crystal & space group & functional & Reuss bulk modulus at 300 K by r2SCAN [GPa] & experiment \\
\hline
calcite-type gallium borate & #167 & r²SCAN, Reuss's bound at 300 K & 199.4 & - \\
3R-YCuO₂ & - & r²SCAN, Reuss's bound at 300 K & 121.8 & - \\
CaPdBi & #62 & r²SCAN, Reuss's bound at 300 K & 59.3 & - \\
Th3P4-type La₃Te₄ & - & r²SCAN, Reuss's bound at 300 K & 48.7 & bulk modulus 50 GPa (experimental value quoted in Table 1) \\
NaCl-type scandium antimonide & - & r²SCAN, Reuss's bound at 300 K & 67.8 & bulk modulus 58 GPa (powder, synchrotron X-ray diffraction under pressure) \\
γ-magnesium orthogermanate & - & r²SCAN, Reuss's bound at 300 K & 169.7 & bulk modulus 179 GPa (spinel, single crystal, 298 K, adiabatic) \\
Ga₂SiO₅ & #58 & r²SCAN, Reuss's bound at 300 K & 132.8 & - \\
ordered MnSb₀.₇₅As₀.₂₅ & #187 & r²SCAN, Reuss's bound at 300 K & 50.0 & - \\